First-principles data

rocksalt CsCl, at p = 2 GPa by GW (G0W0@PBE) -> computed bandgap 7.61 eV [lab value: CsCl (Pm-3m) at ambient pressure: band gap = 8.2 eV]
double perovskite Sr2InTaO6 by HSE06@PBE -> computed bandgap 6.00 eV [lab value: band gap = 3.84 eV (powder, diffuse reflectance)]
FeNbO4 (Cmcm), with the lattice vectors of FeVO4 by DFT-PBEsol -> computed bandgap 0.00 eV [lab value: unstrained FeNbO4 (phase not stated): optical gap = 2.05 eV (indirect, photoelectrolysis quantum efficiency)]
Cs (P63/mmc) by PBE+D4 -> computed bandgap 0.00 eV [lab value: Cs (bcc, Im-3m): band gap = 0 eV (a metal, no gap)]
NbWO4 (I-4m2) by MS2 -> computed bandgap 0.00 eV
Rb2PtS2 (Immm), -1.5% biaxial strain in the (001) plane by optB88-vdW -> computed bandgap 1.18 eV
TiS2, sheet by DFT-HSE06 -> computed bandgap 0.83 eV
ordered Ge0.25Si0.75O2 (Immm) by DFT-PBE -> computed bandgap 3.54 eV
FeB2 (Pnma), (010) biaxial strain, ε = +1% by GW (G0W0@PBE) -> computed bandgap 0.52 eV
CdMgSSe (P3m1) by PBE0 -> computed bandgap 3.14 eV
ordered AlIn0.5Ga0.5O3 (R3) by DFT-PBE -> computed bandgap 3.25 eV
39R-SiC (R3m), -3% biaxial strain in the (11-20) plane by DFT-PBEsol -> computed bandgap 1.26 eV [lab value: unstrained SiC (4H, P63mc): band gap = 3.23 eV (300 K)]